{"formula": "Mo3S2SeTe3", "sg": "Cm", "case": "external pressure of 6 GPa", "xc": "HSE06+D3(BJ)", "volume [Å³/atom]": 18.7}
{"formula": "Zn4GaSn", "sg": "Pmmm", "xc": "SG4", "volume [Å³/atom]": 16.9}
{"formula": "MgSrBa", "sg": "F-43m", "xc": "rev-vdW-DF2", "volume [Å³/atom]": 51.0}
{"formula": "Al3AsSb2", "sg": "I-4m2", "xc": "r2SCAN", "volume [Å³/atom]": 27.2}
{"formula": "Cs2AgYCl6", "sg": "Fm-3m", "xc": "r2SCAN", "volume [Å³/atom]": 30.7}
{"formula": "delafossite AgInO2", "sg": "R-3m", "xc": "SOGGA", "volume [Å³/atom]": 14.6, "lab value": "volume = 14.63 Å³/atom (diffraction)"}
{"formula": "YAg5", "sg": "P4/mmm", "xc": "r2SCAN", "volume [Å³/atom]": 19.5}
{"formula": "ZrPdIn", "sg": "Cmcm", "xc": "MACE-MPA-0 (machine-learned potential)", "volume [Å³/atom]": 19.7}
{"formula": "PdTe2", "sg": "Pnnm", "xc": "optB88-vdW", "volume [Å³/atom]": 27.3, "lab value": "PdTe2 (P-3m1): volume = 23.90 Å³/atom (113 K, diffraction)"}
{"formula": "Cu2SiS3", "sg": "Imm2", "xc": "LDA", "volume [Å³/atom]": 16.7}
{"formula": "ordered In0.25Ga0.5Al0.25P", "sg": "P-42m", "xc": "r2SCAN-L", "volume [Å³/atom]": 21.6}
{"formula": "CaPbF4", "sg": "P4/mmm", "xc": "PBEsol0", "volume [Å³/atom]": 15.0}